Calculated properties

With DFT-r2SCAN, we obtain for WNb (space group Cmme) a density of 13.65 g/cm³, a mean distance to the nearest neighbour of 2.749 Å, a lattice constant a of 3.212 Å, a lattice constant b of 4.574 Å, a lattice constant c of 9.168 Å and a mean distance from the Nb site to its 8 nearest neighbours of 2.822 Å.
Calculations on BaSrAu<sub>3</sub>Ge<sub>4</sub>As (space group Pmm2) with DFT-r2SCAN yield a density of 8.744 g/cm³, a mean distance to the nearest neighbour of 2.783 Å, a lattice constant a of 4.670 Å, a lattice constant b of 4.686 Å, a lattice constant c of 10.25 Å and a mean distance from the Ge site to its first shell of neighbours of 2.654 Å.
Experiment gives GeSe2 (I-42d) a = 5.731, c = 9.691 Å (powder X-ray diffraction). Experiment gives GeSe2 (amorphous) a density of 4.22 g/cm³. Calculations on cristobalite-like GeSe<sub>2</sub> (space group I-42d) with DFT-PBEsol yield a density of 4.750 g/cm³, a mean distance to the nearest neighbour of 2.377 Å, a lattice constant a of 5.794 Å, a lattice constant c of 9.605 Å and a mean distance from the Se site to its 2 nearest neighbours of 2.377 Å.
Calculations on TiSnSe (space group P4/nmm) with DFT-PBEsol yield a density of 6.902 g/cm³, a mean distance to the nearest neighbour of 2.683 Å, a lattice constant a of 3.859 Å, a lattice constant c of 7.934 Å and a mean distance from the Sn site to its 8 nearest neighbours of 2.842 Å.
Calculations on La2CdZnP2O2 (space group P-4m2) with DFT-PBEsol yield a density of 6.222 g/cm³, a mean distance to the nearest neighbour of 2.471 Å, a lattice constant a of 4.068 Å, a lattice constant c of 8.863 Å and a mean distance from the P site to its 4 nearest neighbours of 2.578 Å.
Calculations on LiTiIrSn (space group F-43m) with DFT-PBEsol yield a density of 10.01 g/cm³, a mean distance to the nearest neighbour of 2.701 Å, a lattice constant a of 6.238 Å and a mean distance from the Ir site to its 8 nearest neighbours of 2.701 Å.
Calculations on SrInN (space group P4/nmm) with r2SCAN+rVV10 yield a density of 5.806 g/cm³, a mean distance to the nearest neighbour of 2.229 Å, a lattice constant a of 3.866 Å, a lattice constant c of 8.283 Å and a mean distance from the Sr site to its 5 nearest neighbours of 2.701 Å.
Calculations on Fe<sub>6</sub>Al<sub>2</sub>PN (space group C2/m) with DFT-r2SCAN yield a density of 6.044 g/cm³, a mean distance to the nearest neighbour of 2.144 Å, a lattice constant a of 10.35 Å, a lattice constant b of 2.824 Å, a lattice constant c of 8.424 Å and a β of the conventional cell of 104.3 °.
With DFT-r2SCAN, we obtain for Al<sub>2</sub>B<sub>2</sub>N<sub>3</sub>As (space group R3m) a density of 3.901 g/cm³, a mean distance to the nearest neighbour of 1.717 Å, a lattice constant a of 3.063 Å, a lattice constant c of 30.26 Å and a mean distance from the Al site to its first shell of neighbours of 1.882 Å.
Calculations on Zr4AlCN4 (space group Imm2) with DFT-PBEsol yield a density of 6.654 g/cm³, a mean distance to the nearest neighbour of 2.213 Å, a lattice constant a of 3.182 Å, a lattice constant b of 4.546 Å, a lattice constant c of 15.87 Å and a mean distance from the Al site to its 6 nearest neighbours of 2.196 Å.
With DFT-r2SCAN, we obtain for YAg<sub>4</sub>In (space group Cmmm) a density of 8.415 g/cm³, a mean distance to the nearest neighbour of 2.856 Å, a lattice constant a of 5.516 Å, a lattice constant b of 9.655 Å, a lattice constant c of 4.708 Å and a mean distance from the Ag site to its first shell of neighbours of 2.916 Å.
With DFT-PBEsol, we obtain for VCuIn<sub>2</sub> (space group P4/mmm) a density of 8.659 g/cm³, a mean distance to the nearest neighbour of 2.819 Å, a lattice constant a of 4.170 Å, a lattice constant c of 3.795 Å and a mean distance from the In site to its 12 nearest neighbours of 2.862 Å.
With DFT-PBEsol, we obtain for MgBeSnPbAs<sub>4</sub> (space group P1) a density of 5.423 g/cm³, a mean distance to the nearest neighbour of 2.405 Å, a lattice constant a of 7.232 Å, a lattice constant b of 7.234 Å and a lattice constant c of 13.02 Å.
With DFT-r2SCAN, we obtain for MgPb2Hg2Te5 (space group Imm2) a density of 6.160 g/cm³, a mean distance to the nearest neighbour of 2.903 Å, a lattice constant a of 4.752 Å, a lattice constant b of 4.755 Å, a lattice constant c of 35.26 Å and a mean distance from the Pb site to its 4 nearest neighbours of 3.142 Å.
With DFT-r2SCAN, we obtain for YCoSi<sub>2</sub> (space group Cmcm) a density of 5.262 g/cm³, a mean distance to the nearest neighbour of 2.426 Å, a lattice constant a of 4.025 Å, a lattice constant b of 16.18 Å, a lattice constant c of 3.953 Å and a mean distance from the Y site to its 15 nearest neighbours of 3.078 Å.
Calculations on Cu<sub>2</sub>HgPbS<sub>4</sub> (space group I-42m) with DFT-r2SCAN yield a density of 6.198 g/cm³, a mean distance to the nearest neighbour of 2.371 Å, a lattice constant a of 5.631 Å, a lattice constant c of 11.21 Å and a mean distance from the Pb site to its 4 nearest neighbours of 2.601 Å.
With DFT-r2SCAN, we obtain for Ti3MoIr4 (space group R-3m) a density of 13.89 g/cm³, a mean distance to the nearest neighbour of 2.568 Å, a lattice constant a of 4.341 Å, a lattice constant c of 22.16 Å and a mean distance from the Ir site to its first shell of neighbours of 2.793 Å.
With DFT-PBEsol, we obtain for Mn<sub>6</sub>NiAs<sub>2</sub> (space group P-62m) (remark: doubtful) a density of 7.738 g/cm³, a mean distance to the nearest neighbour of 2.365 Å, a lattice constant a of 6.206 Å, a lattice constant c of 3.462 Å and a mean distance from the Mn site to its first shell of neighbours of 2.640 Å.
With DFT-HSE06, we obtain for K<sub>2</sub>CaCl<sub>4</sub> (space group I4/mmm) a density of 1.889 g/cm³, a mean distance to the nearest neighbour of 2.784 Å, a lattice constant a of 5.345 Å, a lattice constant c of 16.01 Å and a mean distance from the Cl site to its 2 nearest neighbours of 2.770 Å.
With r2SCAN+D3(BJ), we obtain for TaWV<sub>2</sub>S<sub>8</sub> (space group Pmm2) (collinear AFM, moments changing sign from one (010) plane to the next) a density of 5.514 g/cm³ and a mean distance to the nearest neighbour of 2.384 Å.
Calculations on Sc5Hf3As8 (space group R-3m) with DFT-r2SCAN yield a density of 7.019 g/cm³, a mean distance to the nearest neighbour of 2.715 Å, a lattice constant a of 7.684 Å, a lattice constant c of 18.87 Å and a mean distance from the As site to its 6 nearest neighbours of 2.719 Å.
With DFT-r2SCAN, we obtain for Cd<sub>4</sub>SeTe<sub>3</sub> (space group P3m1) a density of 5.611 g/cm³, a mean distance to the nearest neighbour of 2.771 Å, a lattice constant a of 4.566 Å, a lattice constant c of 14.94 Å and a mean distance from the Se site to its 4 nearest neighbours of 2.719 Å.
With DFT-r2SCAN, we obtain for MoIr (space group Pmma) a density of 16.16 g/cm³, a mean distance to the nearest neighbour of 2.720 Å, a lattice constant a of 13.40 Å, a lattice constant b of 2.762 Å, a lattice constant c of 4.801 Å and a mean distance from the Mo site to its 12 nearest neighbours of 2.756 Å.
With DFT-r2SCAN, we obtain for CuGeBi<sub>2</sub> (space group I-42d) a density of 7.761 g/cm³, a mean distance to the nearest neighbour of 2.644 Å, a lattice constant a of 6.253 Å, a lattice constant c of 12.13 Å and a mean distance from the Cu site to its 4 nearest neighbours of 2.604 Å.
With r2SCAN+D3(BJ), we obtain for TlGeS3 (space group P-31m) a density of 5.328 g/cm³, a mean distance to the nearest neighbour of 2.323 Å, a lattice constant a of 6.401 Å, a lattice constant c of 6.555 Å and a mean distance from the Tl site to its 6 nearest neighbours of 2.764 Å.
With DFT-r2SCAN, we obtain for Sc<sub>6</sub>Bi<sub>2</sub>P (space group P-62m) a density of 5.906 g/cm³, a mean distance to the nearest neighbour of 2.851 Å, a lattice constant a of 7.699 Å, a lattice constant c of 3.936 Å and a mean distance from the Sc site to its first shell of neighbours of 3.068 Å.
Calculations on BiVF<sub>6</sub> (space group Fm-3m) with DFT-r2SCAN yield a density of 4.196 g/cm³, a mean distance to the nearest neighbour of 1.980 Å, a lattice constant a of 8.396 Å and a mean distance from the Bi site to its 6 nearest neighbours of 2.258 Å.
With DFT-PBEsol, we obtain for AuHgF<sub>5</sub> (space group C2/m) a density of 6.927 g/cm³ and a lattice constant a of 10.46 Å.
With DFT-r2SCAN, we obtain for KBi2NbO6 (space group C2/m) a density of 6.847 g/cm³, a mean distance to the nearest neighbour of 2.098 Å, a lattice constant a of 12.67 Å, a lattice constant b of 5.666 Å, a lattice constant c of 9.155 Å and a β of the conventional cell of 107.5 °.
Measurements on HfSe2 (P-3m1) find a density of 7.46 g/cm³. With r2SCAN+D3(BJ), we obtain for HfSe<sub>2</sub> (space group R-3m) a density of 7.353 g/cm³, a mean distance to the nearest neighbour of 2.662 Å, a lattice constant a of 3.746 Å, a lattice constant c of 56.28 Å and a mean distance from the Hf site to its 6 nearest neighbours of 2.663 Å.
With DFT-r2SCAN, we obtain for Mg<sub>2</sub>CdTe<sub>3</sub> (space group I4/mmm) a density of 5.568 g/cm³, a mean distance to the nearest neighbour of 2.983 Å, a lattice constant a of 4.240 Å, a lattice constant c of 18.05 Å and a mean distance from the Mg site to its 6 nearest neighbours of 2.996 Å.
With DFT-PBEsol, we obtain for CuAuInSn<sub>2</sub> (space group P3m1) a density of 9.270 g/cm³, a mean distance to the nearest neighbour of 2.700 Å, a lattice constant a of 3.955 Å, a lattice constant c of 8.103 Å and a mean distance from the In site to its 11 nearest neighbours of 3.374 Å.